Simulation summary

Q: What does optB88-vdW give for rock-salt tin(II) sulfide (No. 225)?
A: The vL (polycrystal) is 4.596 km/s, the transverse sound velocity vt of the polycrystalline aggregate is 2.654 km/s and the Debye temperature from elastic constants is 297.4 K.
When SnS (Pnma) is measured, the longitudinal speed of sound is 3715 m/s (ultrasonic pulse echo), the transverse speed of sound is 1701 m/s (ultrasonic pulse echo) and the Debye temperature is 198 K (from elastic constants, ultrasonic pulse echo).

Task: estimate the PBEsol+U result for triclinic LuAgV4O12 (No. 2) ((001) plane strained biaxially by +1%).
Answer: theoretical lowest direct bandgap 1.821 eV

Task: estimate the PBE result for monoclinic Ga2AlAs3 (No. 8).
Answer: electron band mass 0.06 m₀

Task: estimate the PBEsol result for CSn3O8 (R3m).
Answer: electron band mass 0.34 m₀

Q: What does r2SCAN give for orthorhombic NaV2O4 (No. 59)?
A: The largest local spin magnetic moment μ_spin is 1.660 μB.

Task: estimate the PBEsol result for monoclinic AuCu2SbO4 (No. 10).
Answer: mean atomic volume 13 Å3/atom

Q: What does CHGNet 0.3.0 (machine-learned potential) give for orthorhombic NbRh (No. 51) (uniaxial strain ε = -2% along [010])?
A: The mean atomic volume is 16 Å3/atom.
Experimentally, unstrained NbRh (Pmma) has a volume of 15.25 Å³/atom (diffraction).

Q: What does PBE give for WMo2 (Fmmm) (-2% uniaxial strain along [010])?
A: The theoretical VBM–CBM gap is 0.0 eV.

Q: What does HSE06@PBE give for rhombohedral GaAlSb2 (No. 160) (-3% equibiaxial strain in (0001), other strain components zero)?
A: The theoretical VBM–CBM gap is 1.1 eV.

Task: estimate the PET-MAD-S 1.6 (machine-learned potential) result for rock-salt titanium mononitride.
Answer: Voigt–Reuss–Hill shear modulus 153.8 GPa, modulus of elasticity (Hill average) 383.4 GPa, elastic tensor component C11 550.9 GPa, elastic tensor component C12 103.0 GPa, elastic tensor component C44 119.0 GPa and ν (Hill average) 0.247
In experiments on TiN (Fm-3m), the shear modulus is 210 GPa (polycrystal, 298 K), the Young's modulus is 450 GPa (298 K), the C11 is 625 GPa (cubic), the C12 is 165 GPa (cubic), the C44 is 163 GPa (cubic) and the Poisson's ratio is 0.22 (ceramic).

Q: What does r2SCAN give for monoclinic HfZrTi4N6 (No. 12) (uniaxial strain ε = +1.6% along [001])?
A: The mean atomic volume is 10 Å3/atom.

Task: estimate the PBEsol result for a 2D sheet of nickel thiophosphate (remark: not the ground state).
Answer: vacuum work function 5.2 eV

Q: What does r2SCAN give for Hf3C2 (P63/mmc) (remark: doubtful)?
A: The average DOS within approximately ±0.2 eV of the Fermi level is 0.212 states/eV per atom.

Task: estimate the PBE result for tetragonal Sc2Ni2Sn (No. 127).
Answer: largest local spin magnetic moment μ_spin 0.000 μB

Task: estimate the MACE-MPA-0 (machine-learned potential) result for w-indium(III) nitride ((0001) plane strained biaxially by +2%).
Answer: lowest zone-center optical phonon frequency (negative if imaginary) 93.38 cm⁻¹

Q: What does HSE06@PBE give for orthorhombic In3GaP3As (No. 25)?
A: The theoretical VBM–CBM gap is 1.2 eV.